DFT results

Crystal & Space group & Case & Theory & Result & observed \\
\hline
YRh$_{2}$ & P6$_{3}$/mmc & - & r²SCAN & cell volume per atom 17.6 Å³ per atom & YRh2 (Fd-3m): volume 17.56 Å³/atom (diffraction) \\
Ba2LaSF5 & P4/nmm & - & HSE & theoretical band gap 3.00 eV & - \\
GdPd$_{15}$SbSe$_{31}$ & P1 & - & r2SCAN+rVV10 & E$_{f}$ -0.37 eV/atom & - \\
HfMo$_{7}$(11$\bar{2}$) surface & C2/m & - & r²SCAN & electron work function 3.76 eV & - \\
Ta2PdC & P-3m1 & (0001) surface & r²SCAN & electron work function 3.95 eV & - \\
Sr$_{3}$Mg$_{3}$Te$_{2}$O$_{12}$ & Ia$\bar{3}$d & - & HSE & theoretical band gap 4.86 eV & - \\
ordered ZrSe$_{1.5}$S$_{1.5}$ & Pm & - & r²SCAN & theoretical band gap 0.97 eV & - \\
ordered Sn$_{0.75}$Ge$_{0.25}$S$_{2}$(001) surface & P2/m & - & r2SCAN+rVV10 & χ (semilocal DFT) 5.44 eV; ionization energy (IE) calculated with a semilocal XC functional 6.91 eV & - \\
Nb$_{4}$S & P4/nmm & - & r2SCAN+D4 & ρ 7.65 g cm⁻³; decomposition energy (negative if stable) 35 meV per atom; Fermi-level density of states 0.82 per eV per atom & - \\
La$_{2}$LuZr$_{4}$S$_{10}$ & Cm & - & r²SCAN & rigidity modulus 46 GPa; elastic modulus 117 GPa & - \\
PbLaRhTiO$_{6}$ & R3 & - & HSE & theoretical lowest direct bandgap 2.82 eV & - \\
SrTiSiO$_{5}$ & P2$_{1}$/c & - & HSE & theoretical band gap 4.71 eV & - \\